Simulation summary

crystal & symmetry & system & theory & remark & result & measured \\
\hline
Sc3GaN4 & P-6m2 & - & hybrid DFT (HSE06) & - & calculated direct gap E$_g$,dir 2.455 eV & - \\
Cu$_2$AlBSe$_4$ & Ama2 & - & DFT (LDA) & doubtful: the gap is so narrow that the bands may be crossed or inverted & calculated direct gap E$_g$,dir 0.026 eV & - \\
In3Ga3AsN5 & Pm & - & DFT (r2SCAN) & - & calculated direct gap E$_g$,dir 0.548 eV & - \\
CrRuP & Pnma & - & hybrid DFT (HSE06) & - & calculated direct gap E$_g$,dir 0.555 eV; largest local spin magnetic moment μ$_{spin}$ 3.452 μB; median optical transition energy 2.406 eV & - \\
BaAl2Ti2O8 & P-3 & - & HSEsol & - & calculated direct gap E$_g$,dir 6.488 eV; hole eff. mass (directional harmonic avg.) 3.714 m_0 & - \\
elemental selenium (Se) & C222$_1$ & - & GW (G₀W₀@PBE) & - & calculated direct gap E$_g$,dir 1.921 eV & Se (P3221): smallest direct gap = 1.95 eV (at an unstated temperature) \\
Cs$_2$AuBi & Cmcm & (100) biaxial strain, ε = +3% & M11 & - & calculated direct gap E$_g$,dir 4.850 eV & - \\
ordered Mg$_{0.25}$Cd$_{0.75}$O & P$\bar{4}$m2 & - & HSE12 & - & calculated direct gap E$_g$,dir 1.987 eV & - \\
Cd6S2SeTe3 & Cm & -2% biaxial strain in the (001) plane & WC & - & calculated direct gap E$_g$,dir 0.204 eV & - \\
silicon(IV) bromide (SiBr$_4$) & I$\bar{4}$3m & - & rev-vdW-DF2 & - & calculated direct gap E$_g$,dir 3.805 eV & - \\
BaGe3Te4 & Pm & - & DFT (LDA) & - & calculated direct gap E$_g$,dir 0.555 eV & - \\
C$_2$H$_8$IN & C2/m & at a pressure of 3 GPa & mTASK & - & calculated direct gap E$_g$,dir 7.913 eV & - \\